Li2ScHfPd2In2 (P-4m2) | r2SCAN | V/N: 17.2 Å³ per atom
Nb2CrFe3 (P63/mmc) | r2SCAN | V/N: 13.7 Å³ per atom
KPtPaTe3 (Cmcm) | r2SCAN+rVV10 | V/N: 30.4 Å³ per atom
Li2PtI6 (R-3) | r2SCAN+rVV10 | V/N: 31.7 Å³ per atom
Sr2AcReO6 (P-1) | r2SCAN | V/N: 15.5 Å³ per atom
Sr4Ca (C2/m) | r2SCAN | V/N: 53.8 Å³ per atom
Ag2IrO5 (C2/c) | r2SCAN | V/N: 12.1 Å³ per atom
BaSrMgS3 (Pnma) | r2SCAN+rVV10 | V/N: 25.7 Å³ per atom
LaNiAlN (P4/nmm) | r2SCAN | V/N: 16.1 Å³ per atom
Au2GeP2 (C2/m) | r2SCAN | V/N: 19.4 Å³ per atom
RbCr4TiSe8 (C2/m) | r2SCAN | V/N: 22.2 Å³ per atom
TmTe3 (Cmcm) | r2SCAN+rVV10 | V/N: 29.3 Å³ per atom [observed: volume 28.79 Å³/atom (300 K, diffraction)]
Ba2Sr5Au4 (C2/m) | r2SCAN | V/N: 37.0 Å³ per atom
Ba2HfSe4 (P21/m) | r2SCAN+rVV10 | V/N: 32.9 Å³ per atom
CaPd2Al2 (I4/mmm) | r2SCAN | V/N: 18.9 Å³ per atom
Sc2IrZn (P4/mmm) | r2SCAN | V/N: 17.3 Å³ per atom
Ag3AuSe2 (R32) | r2SCAN | V/N: 22.3 Å³ per atom [observed: Ag3AuSe2 (I4132): volume 20.52 Å³/atom (diffraction)]
La2IrCu3Ga4 (P-4m2) | r2SCAN | V/N: 18.4 Å³ per atom
BaBiNbO6 (P-31c) | r2SCAN | V/N: 16.6 Å³ per atom
Sr2Pd2Al (Fdd2) | r2SCAN | V/N: 24.7 Å³ per atom [observed: volume 24.52 Å³/atom (293 K, diffraction)]
LaNiAl4Ge2 (R-3m) | r2SCAN | V/N: 19.5 Å³ per atom
TiPd2Au (P4/mmm) | r2SCAN | V/N: 15.8 Å³ per atom
LuCuZrS4 (Imma) | r2SCAN | V/N: 21.1 Å³ per atom
Fr2ZnF6 (Fm-3m) | r2SCAN | V/N: 21.4 Å³ per atom